AlAsS4 in No. 82 was studied in GGA-PBEsol, where its lowest optical-branch frequency at the BZ center (negative for an imaginary mode) equals 87.80 1/cm, its directionally averaged lattice thermal conductivity κ_L at 300 K equals 3.752 W/mK, its phonon thermal conductivity κ_ph in the plane normal to c at 300 K equals 3.295 W/mK, its c-axis lattice thermal conductivity at 300 K equals 4.667 W/mK and its mean phonon thermal conductivity κ_ph at 300 K, excluding phonon-isotope scattering equals 3.767 W/mK.
SnGe2C in R3m (at 4 GPa) was studied in HSEsol, where its DOS within ~0.2 eV of E_F equals 0.016 states/eV per atom.
Within PET-OMat-S (machine-learned potential), L12 Pd3Pt in No. 221 (-2% biaxial strain parallel to (001)) (remark: without LO-TO splitting) is found to have a highest phonon wavenumber at q = 0 (without LO–TO splitting) of 216 1/cm.
rock-salt cadmium selenide ((001) biaxial strain, ε_∥ = +2%, ε_⊥ = 0) was studied in GGA-PBEsol, where its DOS within ~0.2 eV of E_F equals 0.317 states/eV per atom, its average Fermi velocity equals 4.025 10⁵ m/s, its strain-induced change in total energy equals 8.599 meV per atom and its average in-plane stress (σ_xx + σ_yy)/2 (tensile > 0) equals 2.926 GPa.
Hf2TiO6 in No. 162 was studied in r2SCANh, where its theoretical band gap E_g equals 3.5 eV.
1T-titanium disulfide (applied [1-100]–[11-20] shear of +3.6%) was studied in r2SCAN+D3(BJ), where its average nearest-neighbour interatomic distance equals 2.399 Å, its minimum first-shell distance around S equals 2.399 Å and its maximum first-shell bond length around sulfur equals 2.432 Å.
Within r2SCAN+rVV10, Zn6CuMn in No. 123 is found to have a volume of 13 A^3/atom.
AuNiO2 in P63/mmc was studied in GGA-PBEsol, where its theoretical band gap E_g equals 0.0 eV.
Within HSE, Mg2STe in No. 156 (uniaxial [0001] strain of -2%) is found to have a cell parameter a of 4.315 Å, a lattice parameter c of 13.70 Å, a density of 3.131 g/cm³, an average nearest-neighbour interatomic distance of 2.549 Å, a minimum first-shell distance around Mg of 2.413 Å and a maximum first-shell bond length around magnesium of 2.788 Å.
calcium metagermanate (CaGeO3) in No. 148 was studied in GGA-PBEsol, where its lowest optical-branch frequency at the BZ center (negative for an imaginary mode) equals 185.7 1/cm, its mean clamped-ion dielectric constant equals 3.856, its n_avg (long-wavelength limit, mean over directions) equals 1.964 and its birefringence (n_e − n_o) equals -0.078.
Within r²SCAN, YScN2 in No. 99 is found to have a formation energy from the elements of -2.0 eV per atom.
Within r2SCAN-L, ScNb2Mn3 in P4/mmm (at 4 GPa) is found to have a theoretical band gap E_g of 0.0 eV.
FeCrTa2 in No. 225 was studied in r²SCAN (remark: without LO-TO splitting), where its highest phonon wavenumber at q = 0 (without LO–TO splitting) equals 302 1/cm.
Within SCAN+rVV10, L12 Ni3Cr is found to have a net spin moment of 0.6 μ_B/atom.
RuCa2H6 in No. 225 (using the Sr2RuH6 cell parameters) was studied in GGA-PBEsol (remark: doubtful), where its reciprocal of the direction-averaged inverse hole effective mass equals 9.258 m_0.
Within r²SCAN, RuLaBN in No. 129 is found to have a volume of 14 A^3/atom.
Rb6OTe2 in No. 164 (using the Cs6OTe2 cell parameters) was studied in GGA-PBEsol, where its theoretical min. direct gap equals 1.253 eV.
potassium trifluorostannate(II) (KSnF3) in No. 11 was studied in EV93, where its mean clamped-ion dielectric constant equals 2.585 and its n_avg (long-wavelength limit, mean over directions) equals 1.608.
Within DFT-LDA, Co2SiGe3 in No. 224 is found to have a bulk elastic modulus of 160 GPa.
PdPt in No. 194 (using the PtAu cell parameters) was studied in r²SCAN, where its electron-phonon resistivity at 300 K equals 24 μΩ·cm.
Ca2NaSbO in No. 123 was studied in WC, where its formation energy from the elements equals -1.8 eV per atom.
Within N12-SX, Cd2PAt in No. 122 is found to have a theoretical min. direct gap of 1.586 eV.
V6Pb2BaO18 in No. 5 was studied in MACE-MPA-0 (machine-learned potential) (remark: doubtful: the cell and its end members may not have kept one structure), where its excess enthalpy over a mechanical mixture of C222 BaV2O6 and C222 PbV2O6 equals -2.363 meV per atom.
Hf2TaNbS4Se4 in C2/m was studied in r2SCAN+rVV10, where its volume equals 22 A^3/atom.
Sn2PtS5Se in No. 156 was studied in r2SCAN+D3(BJ), where its bulk elastic modulus equals 39 GPa.
TiGe in No. 123 was studied in PBEsol+SOC, where its DOS within ~0.2 eV of E_F equals 0.582 states/eV per atom and its average Fermi velocity equals 4.008 10⁵ m/s.
Within HSE, Ag2Sr2AsPO8 in No. 38 is found to have a volume of 15 A^3/atom.
Within MS1, Mg6SnO8 in Fm-3m is found to have a conduction-band effective mass of 0.35 m_0.
Ni5Co4 in No. 139 was studied in GGA-PBEsol, where its DOS within ~0.2 eV of E_F equals 1.036 states/eV per atom, its spin polarization around the Fermi energy equals -69.64 %, its shear modulus (VRH average) equals 121.2 GPa, its isotropic Young's modulus in the Voigt–Reuss–Hill (VRH) scheme equals 310.7 GPa, its C11 equals 440.4 GPa and its C12 equals 86.48 GPa.
MnCu2I4 in No. 121 was studied in HSE, where its volume equals 34 A^3/atom.
Within r²SCAN, MgCaAsH in No. 129 (remark: without LO-TO splitting) is found to have a highest phonon wavenumber at q = 0 (without LO–TO splitting) of 901 1/cm.
Experimentally, Ti2N (I41/amd) has a volume of 12.58 Å³/atom (diffraction). Within r²SCAN, dititanium nitride (Ti2N) in No. 166 is found to have a volume of 12 A^3/atom.